Calculations on the indium aluminum phosphide In3AlP4 [Pmm2, No. 25] with r²SCAN yield an average volume per atom of 24.3 Å³/atom.

Calculations on Rb2CdF4 [I4/mmm] (+1.6% biaxial strain in the (001) plane) with r2SCAN+D3(BJ)-ATM yield an average volume per atom of 19.5 Å³/atom.

Calculations on indium [I4/mmm, No. 139] with rev-vdW-DF2 yield a D(E) averaged from about 0.2 eV below to about 0.2 eV above E_F of 0.434 states/eV per atom, a mean magnitude of the group velocity on the Fermi surface of 15.19 10⁵ m/s, a Drude plasma energy ħω_p averaged over directions of 10.06 eV, a basal-plane Drude plasma energy ħω_p of 10.11 eV, a c-axis unscreened plasma energy of 9.973 eV and a mean ρ_0 × λ over crystal directions of 7.612 10⁻¹⁶ Ω m². When it is measured, the plasma energy is 10.9 eV (unrestricted Drude plus two-Lorentz fit).

With MS1, we obtain for Fr2BaSrF6 [Fm-3m] an average volume per atom of 24.4 Å³/atom.